Task: estimate the r2SCANh result for CsRbKBi (F-43m) (in the CsRbKSb lattice).
Answer: calculated minimum direct band gap 1.465 eV

Task: estimate the HISS result for Ca2Sb2O7 (C2/m).
Answer: calculated VBM–CBM gap 5.33 eV
When Ca2Sb2O7 (orthorhombic, Imma) is measured, the band gap is 4.5 eV (powder, UV-vis diffuse reflectance).

Q: What does r2SCAN give for CoNiGeSi3 (R3m) (+0.8% uniaxial strain along [0001])?
A: The lowest optical phonon frequency at Γ (imaginary shown as negative) is 105.8 cm-1.

Task: estimate the MACE-MPA-0 (machine-learned potential) result for GeSe2 (I41/amd).
Answer: volume per atom 22.2 Å³/atom